Simulation summary

r²SCAN predicts that Cd2Mg3ZnSe6 (P1, triclinic) has a me* of 0.17 m_0.
PET-OMAD-S (machine-learned potential) gives ScGaAl (P-6m2, hexagonal) (remark: without LO-TO splitting) a highest-frequency Γ mode without LO–TO splitting of 337 cm^-1.
r²SCAN predicts that BaSr2Mg (Fm-3m, cubic) (remark: doubtful: two programs disagree under PBEsol) has a room-temperature resistivity of 49.2 μΩ·cm.
HSE06+D3(BJ) predicts that HfTi3N4Br4 (Pm, monoclinic) has a direction-averaged hole mass mh (harmonic mean) of 0.913 m_0, a modulus of rigidity (Hill average) of 29.69 GPa, an isotropic Young's modulus in the Voigt–Reuss–Hill (VRH) scheme of 77.41 GPa, a highest phonon frequency at q = 0 for the cell used in the calculation of 755.0 cm^-1, an excess enthalpy over a mechanical mixture of R-3m TiNBr and R-3m HfNBr of 15.99 meV per atom and a Poisson's ratio νH in the Hill approximation of 0.304.
HSE06 gives Cs2Li3At5 (C2/m) (+3.6% biaxial strain in the (100) plane, other dimensions held) a calculated Eg (direct) of 3.678 eV, an E(ε) − E(0) of 6.415 meV per atom and an average in-plane normal stress (+ tensile, − compressive) of 0.618 GPa.
r²SCAN gives MgHgBe2Te4 (P3m1) a volumetric mass density of 5.521 g/cm^3, an average nearest-neighbor distance of 2.576 Å, a lattice parameter a of 4.256 Å, a length of lattice vector c of 14.45 Å and an avg. NN distance at the Mg site (4 neighbors) of 2.733 Å.
PBEsol gives NaSrAlH6 (F-43m, cubic) (+4.5% shear strain between [001] and [110]) a calculated Eg (direct) of 2.352 eV.
HSE06 predicts that MoWPt8 (P4/m, tetragonal) has a near-Fermi-level density of states (DOS, window half-width ≈ 0.4 eV) of 0.630 states/eV per atom, a modulus of rigidity (Hill average) of 116.4 GPa, an isotropic Young's modulus in the Voigt–Reuss–Hill (VRH) scheme of 309.1 GPa, a highest phonon frequency at q = 0 for the cell used in the calculation of 191.2 cm^-1, an excess enthalpy over a mechanical mixture of I4/m MoPt4 and I4/m WPt4 of 0.162 meV per atom and a Poisson's ratio νH in the Hill approximation of 0.328.
PBEsol predicts that NiTe (Cmcm, orthorhombic) (on the lattice of PtTe) has a near-Fermi-level density of states (DOS, window half-width ≈ 0.2 eV) of 0.781 states/eV per atom, a mean magnitude of the group velocity on the Fermi surface of 3.984 10⁵ m/s, an intraband plasma frequency ωp (isotropic average) of 4.411 eV and a ⟨ρλ⟩ (orientational average) of 12.56 10⁻¹⁶ Ω m².
PBEsol gives half-Heusler YNiSb a calculated band gap of 0.31 eV.
PBEsol gives SrPbHgO2ICl (Cm, monoclinic) a low-frequency dielectric constant of 14.3.
HISS gives LaNbO4 (I4_1/amd, tetragonal) an average volume per atom of 16.3 Å³ per atom. Experimentally, LaNbO4 (C2/c) has a volume of 13.95 Å³/atom (diffraction).
PET-OMAD-S (machine-learned potential) gives ScAl2N3 (I-4m2) (at 2.5 GPa) (remark: without LO-TO splitting) a highest-frequency Γ mode without LO–TO splitting of 747 cm^-1.
PBEsol predicts that RuIrNiAl3 (P3m1, trigonal) has a near-Fermi-level density of states (DOS, window half-width ≈ 0.2 eV) of 0.449 states/eV per atom, a modulus of rigidity (Hill average) of 89.18 GPa, an isotropic Young's modulus in the Voigt–Reuss–Hill (VRH) scheme of 234.7 GPa, a C11 of 358.4 GPa, a C12 of 150.2 GPa and a C13 of 124.2 GPa.
rev-vdW-DF2 gives hexagonal FeGe (P6/mmm, hexagonal) a magnetic moment per atom of 0.69 μ_B/atom. When FeGe (B20, P213) is measured, the saturation moment per atom is 0.5 μB (bulk, field-saturated helimagnet).
r2SCANh predicts that Cs2CdSnCl6 (Fm-3m, cubic) has a calculated Eg (direct) of 3.470 eV.